monoclinic Al2Ga3P3Se3 (#6) / rSCAN / atomic volume: 22.5 Å3/atom
monoclinic ordered SnS0.4Te0.6 (#12), fixed Ge5S2Te3 cell / PBEsol (remark: without LO-TO splitting) / highest optical phonon frequency at Γ: 251 cm⁻¹
V2Pt3 (I4/mmm) / PBEsol / C33: 439.5 GPa / C44: 136.8 GPa / νH: 0.284 / polycrystalline longitudinal elastic wave velocity vl: 5.249 km/s / aggregate shear-wave velocity VS: 2.884 km/s / elastic-constant Debye temperature TD: 396.9 K
AlTe (R-3m), +0.75% biaxial strain in the (0001) plane / r²SCAN+D3(BJ) (remark: doubtful: two programs disagree under rev-vdW-DF2) / cell parameter along the c axis: 25.82 Å / ε⊥ (normal to the (0001) plane): -0.434 %
tetragonal Ba2TlO3Br (#129) / HSE06 / calculated band-gap energy: 1.02 eV
hexagonal Na2AgCuSe2 (#187) / PET-OMat-S (machine-learned potential) (remark: without LO-TO splitting) / highest optical phonon frequency at Γ: 198 cm⁻¹
tetragonal ordered Sn0.5Ge0.25Si0.25 (#115), (001) in-plane biaxial strain of -1.5% / PET-OMAD-S (machine-learned potential) / strain energy: 3.116 meV/atom / mean in-plane normal stress in the tension-positive convention: -1.209 GPa
Ti5CuAl4 (P4/mmm) / PBEsol / C33: 175.7 GPa / C44: 114.5 GPa / νH: 0.265 / polycrystalline longitudinal elastic wave velocity vl: 6.969 km/s / aggregate shear-wave velocity VS: 3.938 km/s / elastic-constant Debye temperature TD: 524.7 K
monoclinic CsCuAlF6 (#5), fixed CsAgAlF6 cell / HSE06 / net spin moment: 0.11 μB per atom
orthorhombic ordered Ge0.25Si0.75 (#63) / PET-OMAD-S (machine-learned potential) / bulk modulus K: 82 GPa
Ba2CuNiO4 (C2/m), -3% biaxial strain in the (001) plane / HSE06 / largest Cu–ligand distance in the first coordination shell: 1.944 Å / ε⊥ (normal to the (001) plane): 1.906 %
Pb3GeS4 (Amm2) / PBEsol (remark: doubtful) / hole effective mass mh* harmonically averaged over directions: 0.197 m₀
ZrPtGe2 (P4/nmm), on the lattice of ZrCoGe2 / r²SCAN / mean NN distance: 2.645 Å / Pt-site bond length averaged over the 4 nearest neighbours: 2.583 Å
cubic Pd3Zn (#221), (001) in-plane biaxial strain of -0.75% / LDA / atomic volume: 13.8 Å3/atom
RhSn2 (I4/mcm) / PBEsol / atomic volume: 19.4 Å3/atom [measured: volume = 19.37 Å³/atom (diffraction)]
tetragonal NbFeNiSi2 (#119), fixed ZrFeNiSi2 cell / r²SCAN / average DOS within approximately ±0.2 eV of the Fermi level: 0.569 states/eV per atom
cubic potassium hexafluorotantalate (KTaF6) (#225) / PBEsol+D3(BJ)-ATM / average high-frequency dielectric constant: 1.752 / static refractive index n(0) averaged over directions: 1.324 / birefringence (ne − no): 0.000
L10 NbIr, (110) in-plane biaxial strain of -1.6% / HSE06 / atomic volume: 15.4 Å3/atom [measured: unstrained NbIr (P4/mmm): volume = 15.68 Å³/atom (diffraction)]
tetragonal Na2HgTe2 (#139) / N12 (remark: doubtful) / average high-frequency dielectric constant: 5.154 / static refractive index n(0) averaged over directions: 2.270
rhombohedral GeSbTe3 (#160), -2.4% axial strain in the [1-100] direction / LDA / softest optical mode frequency at q = 0 (negative if unstable): 47.05 cm⁻¹
monoclinic InGa2BAs2P2 (#8) / PBEsol (remark: doubtful: the gap is so narrow that the bands may be inverted) / electron effective mass: 0.10 m₀
hcp gold / TM / average DOS within approximately ±0.2 eV of the Fermi level: 0.295 states/eV per atom
tetragonal SrRh2B2N (#139), at a pressure of 5 GPa / r²SCAN (remark: without LO-TO splitting) / highest optical phonon frequency at Γ: 1204 cm⁻¹
rhombohedral AGSe (AgGaSe2) (#166) / r²SCAN+D3(BJ) / atomic volume: 19.9 Å3/atom [measured: AgGaSe2 (I-42d): volume = 24.42 Å³/atom (diffraction)]